| formula | space group | case | theory | remark | result | lab value |
|---|---|---|---|---|---|---|
| AlNbTiC | P$\bar{3}$m1 | +1.5% biaxial strain in the (0001) plane, other dimensions held | RPBE | - | density of states within about 0.2 eV of the Fermi energy 0.323 states/eV per atom | - |
| scacchite (manganese chloride) | - | - | rev-vdW-DF2 | not the ground state | average volume per atom 22.4 Å³ per atom | - |
| ZrHfGe$_{2}$O$_{8}$ | P2 | +0.5% biaxial strain in the (100) plane | PET-MAD-S 1.6 (machine-learned potential) | - | average volume per atom 12.2 Å³ per atom | - |
| InGaN2 | P3m1 | +3% biaxial strain in the (11-20) plane | WC | - | calculated E$_{gap}$ 0.00 eV | In0.5Ga0.5N (alloy, wurtzite, P63mc): band gap = 1.75 eV (film, 295 K, optical absorption) |
| AuBr | P42/ncm | -4.5% uniaxial strain along [100], other dimensions held | PBE+D3(BJ) | - | calculated E$_{gap}$ 1.41 eV | - |
| Mg3Cd4HgSe8 | Pm | +1% biaxial strain in the (010) plane | revPBE+D3 | - | calculated minimum vertical band gap 1.129 eV | - |
| Pt4GeSi3 | Pm | - | PET-OMAD-S (machine-learned potential) | - | E$_{form}$ -0.68 eV atom⁻¹ | - |
| beryllium bromide | Ibam | +3% uniaxial strain along [001] | PBE+D3(BJ) | - | energy difference ΔE with respect to the unstrained lattice 3.343 meV atom⁻¹; stress along the uniaxial loading direction (positive for tension) 1.452 GPa | - |